PdAuZn$_{2}$Ge$_{2}$ in R3m, no. 160 by PET-OMat-S (machine-learned potential) (remark: without LO-TO splitting) -> ω$_{max}$(Γ) 182 cm⁻¹
MoAg in Cmmm, no. 65, -1.6% biaxial strain parallel to (100) by r²SCAN -> DOS near E$_{F}$ (about ±0.2 eV) 0.659 states/eV per atom, mean Fermi speed 5.992 10⁵ m/s, ⟨σ$_{∥}$⟩ (tension positive) -0.843 GPa
KCuH$_{3}$ in I4/mcm, no. 140 by r²SCAN -> lowest optical phonon frequency at Γ (imaginary shown as negative) -373.0 cm⁻¹
KLiSe in P4/nmm, no. 129, uniaxially strained by +1.6% along [100] by r2SCAN+D3(BJ) -> lowest optical phonon frequency at Γ (imaginary shown as negative) 93.32 cm⁻¹, average high-frequency dielectric constant 3.721, zero-frequency electronic refractive index (directional average) 1.929
TlGaBi$_{2}$ in P4/mmm, no. 123, ε = +1.6% along [100], all other strain components zero by LAK (remark: doubtful) -> mean Fermi speed 6.220 10⁵ m/s
In$_{4}$Te$_{2}$SeS in P3m1, no. 156, P3m1 configuration, 12% heteroatomic pairs by PBE+D3 (remark: doubtful: it includes the strain energy of another functional's geometry) -> formation energy from the elements -0.44 eV/atom
Ta$_{2}$CGe in R$\bar{3}$m, no. 166, fixed Ta$_{2}$CSi cell by GGA-PBE -> DOS near E$_{F}$ (about ±0.2 eV) 0.559 states/eV per atom, mean Fermi speed 5.809 10⁵ m/s
PdNi in P$\bar{6}$m2, no. 187, +0.75% biaxial strain parallel to (10$\bar{1}$0) by GGA-PBE -> unit-cell edge length c 4.261 Å, theoretical density 10.15 g/cm^3, avg. NN distance r$_{NN}$ 2.640 Å, minimum distance from Ni to its nearest neighbors 2.640 Å, longest Ni–X distance (X = first-shell neighbor) 2.726 Å, relative change in the (10$\bar{1}$0) interplanar spacing -0.803 %
HfZr$_{2}$TiSe$_{8}$ in R3m, no. 160 by GGA-PBEsol -> DOS near E$_{F}$ (about ±0.4 eV) 0.415 states/eV per atom
ordered CGe$_{0.5}$Si$_{0.5}$ in C2/m, no. 12 by PET-OMat-S (machine-learned potential) -> formation energy from the elements 0.70 eV/atom
HfMoO5 in Pm by GGA-PBEsol (remark: doubtful) -> average high-frequency dielectric constant 6.358, zero-frequency electronic refractive index (directional average) 2.522
ordered Sc$_{0.75}$Ga$_{0.25}$N in Cmmm, no. 65 by GGA-PBEsol -> theoretical density 5.004 g/cm^3, avg. NN distance r$_{NN}$ 2.184 Å, length of lattice vector a 6.187 Å, lattice constant b 8.951 Å, unit-cell edge length c 3.124 Å, average of the 6 shortest interatomic distances from the Ga site 2.198 Å
BaSrAs in Imm2 by LDA (remark: doubtful: it includes the strain energy of another functional's geometry) -> formation energy from the elements -0.96 eV/atom
Rb2SnF6 in P-3 by LDA -> CBM effective mass 0.61 m_e
ZrSiC$_{2}$ in P3m1, no. 156 by HSE03 -> calculated bandgap energy 1.08 eV
Fe$_{4}$Co$_{3}$Ni in P4/mmm, no. 123, uniaxially strained by +1% along [110] by GGA-PBE -> V/N 11.5 Å3/atom
ordered MoSe$_{1.5}$Te$_{0.5}$ in P3m1, no. 156, P3m1 configuration, 15% heteroatomic pairs by PBE+D3(BJ) -> V/N 20.8 Å3/atom
Ir6AgNi in P-6m2 by LDA (remark: doubtful: it includes the strain energy of another functional's geometry) -> formation energy from the elements 0.37 eV/atom
K$_{2}$Co$_{2}$F$_{7}$ in C2, no. 5 by PBE+U -> largest on-site spin moment 3.280 μ_B
La$_{3}$ScO$_{6}$ in R$\bar{3}$, no. 148, -1.5% (11$\bar{2}$0) biaxial strain, out-of-plane dimension fixed by GGA-PBE -> avg. NN distance r$_{NN}$ 2.211 Å, minimum distance from La to its nearest neighbors 2.356 Å, longest La–X distance (X = first-shell neighbor) 2.490 Å
YSc$_{2}$In$_{2}$N$_{5}$ in P$\bar{1}$, no. 2 by r2SCAN+rVV10 (remark: doubtful: it includes the strain energy of another functional's geometry) -> formation energy from the elements -1.31 eV/atom
In$_{3}$Al$_{2}$PSb$_{4}$ in R3m, no. 160, fixed In$_{3}$Ga$_{2}$PSb$_{4}$ cell by GGA-PBE -> avg. NN distance r$_{NN}$ 2.670 Å
cubic PbTiO3 in Pm-3m, started as Pm-3m by LDA -> lowest optical phonon frequency at Γ (imaginary shown as negative) -139.4 cm⁻¹, average high-frequency dielectric constant 8.579 [measured: PbTiO3 (P4mm): electronic permittivity = 7 (300 K)]
KScRu$_{2}$O$_{6}$ in Amm2, no. 38 by r²SCAN -> DOS near E$_{F}$ (about ±0.2 eV) 0.347 states/eV per atom, spin polarisation of the electronic states near the Fermi level -59.91 %, largest on-site spin moment 1.423 μ_B
KBiHf$_{2}$O$_{6}$ in Amm2, no. 38 by revPBE -> V/N 14.7 Å3/atom
BaZrO3 in I4/mcm, -1.5% uniaxial strain along [001] by SevenNet-0 (machine-learned potential) (remark: doubtful) -> strain-induced change in total energy 2.763 meV/atom, σ (uniaxial, tension positive) -3.953 GPa
TaNbCo4 in P-6m2 by PET-OMat-S (machine-learned potential) -> G$_{VRH}$ 98.00 GPa, VRH Young's modulus 254.1 GPa, C11 369.8 GPa, C12 138.7 GPa, C13 126.9 GPa, C33 348.8 GPa
ordered Si$_{0.5}$Ge$_{0.5}$ in Pmm2, no. 25, -1.5% biaxial strain parallel to (001) by r²SCAN -> lowest optical phonon frequency at Γ (imaginary shown as negative) 75.32 cm⁻¹
ThAl2 in P6/mmm, +2.4% uniaxial strain along [0001] by LDA+SOC -> DOS near E$_{F}$ (about ±0.2 eV) 0.194 states/eV per atom
hexagonal ZnSe by HSEsol -> calculated bandgap energy 2.16 eV [measured: band gap = 2.8 eV (wurtzite)]
rock-salt ZnO in Fm-3m, +2% uniaxial strain along [110], other dimensions held by SevenNet-l3i5+D3(BJ) (machine-learned potential) (remark: without LO-TO splitting) -> ω$_{max}$(Γ) 224 cm⁻¹ [measured: unstrained ZnO (P63mc): highest zone-centre phonon = 551.7 cm⁻¹ (single crystal, 10 K, inelastic neutron scattering)]
γ-CuTi-type ZrAg by LDA -> V/N 18.8 Å3/atom [measured: volume = 19.85 Å³/atom (diffraction)]